Simulation summary

Formula  Symmetry  Case  Method  Result  lab value
CuInTe₂  #156  -  DFT-PBE  E_form -0.23 eV atom⁻¹  CuInTe2 (I-42d): formation enthalpy -107.1 kJ/mol
Pt₃NiGe₂Si₂  #6  +3% shear strain between [010] and [100]  DFT-PBE  near-Fermi-level density of states (DOS, window half-width ≈ 0.2 eV) 0.302 states/eV per atom; E(ε) − E(0) 3.058 meV/atom; shear stress σs 2.103 GPa  -
TiSi₃C₄  #156  -  MACE-MPA-0 (machine-learned potential)  B0 198 GPa  -
LuGa₃O₆  #146  -  MACE-MPA-0+D3(BJ) (machine-learned potential)  lowest zone-center optical phonon frequency (negative if imaginary) 132.5 cm⁻¹  -
K₆ZnS₄  #186  +0.75% uniaxial strain along [11-20]  DFT-r2SCAN  electron effective mass 0.41 m_0  -
AlSe  -  sheet  DFT-r2SCAN  ionisation energy 5.32 eV  -
trigonal Te  -  -  DFT (LDA)  cell volume per atom 32.1 Å^3/atom  volume 33.99 Å³/atom (diffraction)
ZrNb₂MoN₄  #164  -  PET-OMAD-S (machine-learned potential)  B0 292 GPa  -
Ba₃Sn₂O₇  #139  -  rigid-ion Morse (force field)  second-order elastic constant C44 40.88 GPa; isotropic Poisson ratio (VRH) 0.286; speed of sound (longitudinal, polycrystalline) 5.346 km/s; S-wave velocity of the polycrystalline material 2.926 km/s; Debye temperature ΘD from the average sound velocity 390.3 K  -
HfO₂  #12  -1.6% biaxial strain in the (100) plane  DFT-r2SCAN  cell volume per atom 14.1 Å^3/atom  unstrained HfO2 (P21/c): volume 11.53 Å³/atom (diffraction)
Al₂Si₂O₇  #227  at 6 GPa  DFT-PBEsol  lowest zone-center optical phonon frequency (negative if imaginary) -171.0 cm⁻¹; ε∞ (isotropic average) 3.552; zero-frequency electronic refractive index (directional average) 1.885; linear birefringence (e-ray index minus o-ray index) 0.000  Al2Si2O7 (high-pressure phase): refractive index 1.757 (at 589 nm, mean index, synthesised above about 100 kbar, possible OH content)
FeNiP₂Br₂  #6  -  PET-OMat-S (machine-learned potential)  B0 48 GPa  -